{"formula": "CsAu2F7", "sg": "C2/c", "case": "(001) surface, 6.3 Å film", "xc": "r2SCAN+D3(BJ)-ATM", "ionisation energy [eV]": 8.2}
{"formula": "ScSeCl", "sg": "Pmmn, no. 59", "case": "2D form, 2L", "xc": "PET-MAD-S 1.6+D3(BJ) (machine-learned potential)", "cleaving energy [J/m2]": 0.3}
{"formula": "YbCdSn", "sg": "P-62m, no. 189", "xc": "HSE06 hybrid DFT", "calculated band-gap energy [eV]": 0.0, "measured": "band gap = 0 eV (a metal, no gap)"}
{"formula": "chalcopyrite CuGaTe2", "case": "Al dopant on a Cu site (Al_Cu), 1-in-8 replacement", "xc": "r2SCAN+SOC", "remark": "doubtful: it includes the strain energy of another functional's geometry", "substitution energy E_sub [eV]": 1.5}
{"formula": "CdHg2Zn2Se5", "sg": "Imm2, no. 44", "case": "(010) facet, 4.2-Å-thick slab", "xc": "r2SCAN meta-GGA", "conduction band minimum below the vacuum level [eV]": 3.9}
{"formula": "Pt4Se7Te", "sg": "P3m1, no. 156", "case": "As dopant on a Se site (As_Se) (site 1 of 7), 1-in-21 replacement", "xc": "rev-vdW-DF2", "N(E) within ~0.4 eV of EF [states/eV per atom]": 0.310}
{"formula": "Ca2PbBr6", "sg": "C2/m, no. 12", "case": "2D form, 1 layer thick", "xc": "r2SCAN+rVV10+SOC", "conduction band minimum below the vacuum level [eV]": 3.9}
{"formula": "YSc2S3", "sg": "P-3m1, no. 164", "case": "(11-20) facet, 5.6-Å-thick slab", "xc": "HSE12s", "calculated band-gap energy [eV]": 0.0}
{"formula": "PtPb2", "sg": "I4/mcm", "case": "(100) surface, 10.5 Å film", "xc": "rev-vdW-DF2", "WF [eV]": 4.0}
{"formula": "MgHg3ZnTe5", "sg": "Cm", "case": "neutral Hg vacancy (site 1 of 3), 30-atom cell", "xc": "r2SCAN meta-GGA", "average outward displacement of the defect's nearest neighbors [angstrom]": -0.276, "maximum host-atom displacement Δr_max [angstrom]": 0.339}
{"formula": "HgGa4Sb4Te", "sg": "R3m", "case": "(11-20) surface, 8.7 Å film", "xc": "DFT-LDA", "ionisation energy [eV]": 4.8}
{"formula": "CrCo2GaC", "sg": "P4/mmm, no. 123", "case": "neutral vacant Ga site (Va_Ga), 30-site supercell, all Δμ = 0 relative to the elemental phases", "xc": "DFT (PBEsol)", "formation energy [eV]": 2.5}
{"formula": "In2GaTe2Se", "sg": "I4mm, no. 107", "case": "(100) facet, 6.3-Å-thick slab", "xc": "HISS", "N(E) within ~0.2 eV of EF [states/eV per atom]": 0.199}
{"formula": "RbGaH2", "sg": "Pnma, no. 62", "xc": "r2SCAN meta-GGA", "lattice constant a [angstrom]": 7.476, "b-axis length [angstrom]": 4.485, "unit-cell parameter c [angstrom]": 9.470, "measured": "a = 7.454, b = 4.484, c = 9.547 Å (298 K, diffraction, on the paper's own axes)"}
{"formula": "Sc4HfNi5", "sg": "P4/mmm, no. 123", "xc": "MACE-MPA-0 (machine-learned potential)", "elastic stiffness coefficient c44 [GPa]": 41.21, "Poisson's ratio νH in the Hill approximation": 0.317, "longitudinal sound velocity vl (polycrystalline) [km/s]": 5.038, "aggregate shear-wave velocity VS [km/s]": 2.610, "Debye temperature from elastic constants [K]": 344.3}
{"formula": "Ba4GeTeI2", "sg": "P2/m", "xc": "r2SCAN meta-GGA", "bulk modulus B0 [GPa]": 22}
{"formula": "LaAg6Al6", "sg": "C2/m, no. 12", "case": "neutral Al antisite on the Ag site (Al_Ag) (site 1 of 3), 26-site supercell, all Δμ = 0 relative to the elemental phases", "xc": "r2SCAN-L", "remark": "doubtful: it includes the strain energy of another functional's geometry", "formation energy [eV]": 0.1}
{"formula": "HgZn4S2Te3", "sg": "R3m", "xc": "PET-MAD-S 1.6 (machine-learned potential)", "elastic stiffness coefficient c44 [GPa]": 21.26, "Poisson's ratio νH in the Hill approximation": 0.306, "longitudinal sound velocity vl (polycrystalline) [km/s]": 3.793, "aggregate shear-wave velocity VS [km/s]": 2.007, "Debye temperature from elastic constants [K]": 225.3}
{"formula": "MgNi", "sg": "P6_3/mmc, no. 194", "case": "neutral C interstitial (C_i), 36-atom simulation cell", "xc": "DFT-LDA", "N(E) within ~0.4 eV of EF [states/eV per atom]": 0.626}
{"formula": "Sc5Sb4S", "sg": "I4/mmm, no. 139", "xc": "HSE03", "N(E) within ~0.2 eV of EF [states/eV per atom]": 0.227}
{"formula": "CsRbTlSb", "sg": "Imm2, no. 44", "case": "(010) facet, 12.4-Å-thick slab", "xc": "HSEsol", "ionisation energy [eV]": 2.0}
{"formula": "La2Ir4CuGa3", "sg": "P-4m2", "case": "neutral Cu interstitial, 30-atom cell", "xc": "r2SCAN meta-GGA", "remark": "doubtful: the average over energy may be far from the value at the Fermi level itself, and can even change the other way", "N(E) within ~0.4 eV of EF [states/eV per atom]": 0.398}
{"formula": "TaRu3Ge2", "sg": "P4/mmm, no. 123", "case": "(101) facet, 11.4-Å-thick slab", "xc": "DFT (PBEsol)", "E_surf [J/m2]": 2.2}
{"formula": "Fe13Si3", "sg": "Pm-3m, no. 221", "case": "Mn dopant on a Fe site (Mn_Fe) (site 3 of 4), 1-in-26 replacement", "xc": "DFT (PBEsol)", "lattice constant a [angstrom]": 5.536, "⟨d⟩ from the doped site to its 8 NNs [angstrom]": 2.391, "relative change in volume per atom [%]": -0.273}
{"formula": "KTlAu2Te2", "sg": "P-3m1, no. 164", "xc": "DFT (PBEsol)", "formation energy per atom [eV per atom]": -0.4}
{"formula": "CsAuSe3", "sg": "C2/c, no. 15", "case": "(010) facet, 13.1-Å-thick slab", "xc": "r2SCAN+rVV10", "conduction band minimum below the vacuum level [eV]": 3.8}
{"formula": "SrH2PbO2Br2", "sg": "Cm, no. 8", "case": "N dopant on an O site (N_O) (2-fold site), 1-in-16 replacement", "xc": "DFT (PBEsol)", "remark": "doubtful: the result may have an error that comes from the set-up or the analysis", "largest single-site spin moment (m_max) [μ_B]": 0.207}
{"formula": "Ta4Rh", "sg": "I4/m", "case": "(110) surface, 5.0 Å film", "xc": "MS1", "WF [eV]": 4.0}
{"formula": "NbTe2", "sg": "P6_3/mmc, no. 194", "case": "2D form, 2L", "xc": "r2SCAN meta-GGA", "N(E) within ~0.2 eV of EF [states/eV per atom]": 0.798}
{"formula": "NbPd", "case": "(101) thin film, thickness ≈ 9 Å, indexed as {111} in the underlying cubic cell, Mn substituted for the outermost Nb", "xc": "SCAN+rVV10", "magnetic moment [μ_B/atom]": 1.1}
{"formula": "CaMgAg5", "sg": "I-4m2, no. 119", "xc": "r2SCAN+D3(BJ)-ATM+SOC", "formation energy per atom [eV per atom]": -0.2}
{"formula": "ZnAlSbTe", "sg": "R3m", "case": "(11-20) surface, 4.3 Å film", "xc": "HSE06 hybrid DFT", "E_surf [J/m2]": 0.4}